At the DFT-r2SCAN level, CaNb₃O₆ [Immm, #71] shows a compression modulus of 184 GPa.
According to DFT-r2SCAN, Ti₂Ni₅Pd [P3m1, #156] has a compression modulus of 210 GPa.
At the DFT-r2SCAN level, Mg8IrAu7Sn8 [F-43m] shows a compression modulus of 82 GPa.
At the DFT-PBEsol level, AgHf₈C₄Br₈ [P3̄m1, #164] shows a compression modulus of 49 GPa.
At the DFT-r2SCAN level, LiSrAs [P6̄m2, #187] shows a compression modulus of 41 GPa.
At the DFT-PBEsol level, LaZnSnO [P4/nmm, #129] shows a compression modulus of 62 GPa.
According to DFT-r2SCAN, Zr₁₀NiSnSb₄ [I422, #97] has a compression modulus of 119 GPa.
According to DFT-r2SCAN, Mg₉Sb₂PN₃ [P4/mmm, #123] has a compression modulus of 90 GPa.
At the DFT-r2SCAN level, MgVO2 [R-3m] shows a compression modulus of 178 GPa.
According to r2SCAN+U, Lu2Bi2Te2O9Cl2 [P1] has a compression modulus of 51 GPa.
Experimentally, Hf3N4 (I-43d) has a bulk modulus of 227 GPa (powder, compression measurements). At the DFT-r2SCAN level, Hf₃N₄ [Pnma, #62] shows a compression modulus of 207 GPa.
At the DFT-r2SCAN level, Li2Ga2TiGeO8 [P2221] shows a compression modulus of 145 GPa.
According to DFT (LDA), Pt₅Si₄ [P2₁/m, #11] has a compression modulus of 202 GPa.
According to r2SCAN+rVV10, KZr₂Se₄ [Cmcm, #63] has a compression modulus of 63 GPa.
At the DFT-r2SCAN level, HfWC₂ [P6₃/mmc, #194] shows a compression modulus of 316 GPa.
At the DFT-r2SCAN level, MnAg₅Sb₂ [Pmm2, #25] shows a compression modulus of 75 GPa.
According to r2SCAN+rVV10, Sn₃O₂Br₂ [P2₁/m, #11] has a compression modulus of 20 GPa.
According to r2SCAN+U+rVV10, MnCrHfO₇ [P3̄, #147] has a compression modulus of 61 GPa.
According to r2SCAN+U, Sr₄HfV₃O₁₂ [Pnnm, #58] has a compression modulus of 172 GPa.
According to DFT-r2SCAN, Zr₁₀C₅As₆ [R3̄m, #166] has a compression modulus of 160 GPa.
According to DFT-PBEsol, BaSc₅Ru₄ [P4/nmm, #129] has a compression modulus of 44 GPa.
According to r2SCAN+rVV10, CuNiPtTe₃ [C2/m, #12] has a compression modulus of 47 GPa.
At the DFT-r2SCAN level, Fe₃Co₂Al₃ [R3m, #160] shows a compression modulus of 165 GPa.
According to r2SCAN+rVV10, Ga₈BiAs₇ [F4̄3m, #216] has a compression modulus of 69 GPa.